Q: What does HSE06 give for olivine-type CaYGaO₄ (remark: without LO-TO splitting)?
A: The highest-frequency Γ mode without LO–TO splitting is 694 1/cm.

In the lab, Bi2Al4O9 (Pbam) shows a highest zone-centre phonon of 922 cm⁻¹ (powder, FTIR absorption peak).
Task: estimate the r²SCAN result for orthorhombic Bi₂Al₄O₉ (space group Pbam) (remark: without LO-TO splitting).
Answer: highest-frequency Γ mode without LO–TO splitting 927 1/cm

Q: What does HSE06 give for monoclinic Sr₂LaSbO₆ (space group P2₁/c) (remark: without LO-TO splitting)?
A: The highest-frequency Γ mode without LO–TO splitting is 713 1/cm.

Task: estimate the r2SCAN+U result for monoclinic Sr₇Cu₁₆FeO₂₄ (space group Cm) (remark: without LO-TO splitting).
Answer: highest-frequency Γ mode without LO–TO splitting 631 1/cm

Q: What does r²SCAN give for hexagonal ScAlCO (space group P6₃mc) (remark: without LO-TO splitting)?
A: The highest-frequency Γ mode without LO–TO splitting is 829 1/cm.

Task: estimate the HSE06 result for tetragonal SrCuF₄ (space group I4/mcm) (remark: without LO-TO splitting).
Answer: highest-frequency Γ mode without LO–TO splitting 492 1/cm

Q: What does HSE06 give for Ca2V3O8 (space group C2/m) (remark: without LO-TO splitting)?
A: The highest-frequency Γ mode without LO–TO splitting is 743 1/cm.

Measurements on Sc2O3 (Ia-3) find a highest zone-centre phonon of 669 cm⁻¹ (powder, Raman).
Q: What does r²SCAN give for Sc2O3 (space group R-3c) (remark: without LO-TO splitting)?
A: The highest-frequency Γ mode without LO–TO splitting is 649 1/cm.

Task: estimate the r²SCAN result for corundum-type Mg₄Nb₂O₉ (remark: without LO-TO splitting).
Answer: highest-frequency Γ mode without LO–TO splitting 807 1/cm

Task: estimate the r²SCAN result for hexagonal Mn₂Mo₃O₈ (space group P6₃mc) (remark: without LO-TO splitting).
Answer: highest-frequency Γ mode without LO–TO splitting 803 1/cm

Measurements on TaON (P21/c) find a highest zone-centre phonon of 835 cm⁻¹ (powder, Raman at ambient conditions).
Q: What does r²SCAN give for γ-TaON (remark: without LO-TO splitting)?
A: The highest-frequency Γ mode without LO–TO splitting is 961 1/cm.

Task: estimate the r2SCAN+U result for ZnNiSi2O6 (space group C2/c) (remark: without LO-TO splitting).
Answer: highest-frequency Γ mode without LO–TO splitting 1066 1/cm

Task: estimate the r²SCAN result for monoclinic Ba₆Sc₂Al₄O₁₅ (space group Cc) (remark: without LO-TO splitting).
Answer: highest-frequency Γ mode without LO–TO splitting 817 1/cm

Q: What does r²SCAN give for orthorhombic Gd₃GaO₆ (space group Cmc2₁) (remark: without LO-TO splitting)?
A: The highest-frequency Γ mode without LO–TO splitting is 663 1/cm.

Q: What does r²SCAN give for Ti3GeO8 (space group P2/m) (remark: without LO-TO splitting)?
A: The highest-frequency Γ mode without LO–TO splitting is 822 1/cm.

Q: What does r²SCAN give for monoclinic SnGe₂O₆ (space group C2/c) (remark: without LO-TO splitting)?
A: The highest-frequency Γ mode without LO–TO splitting is 983 1/cm.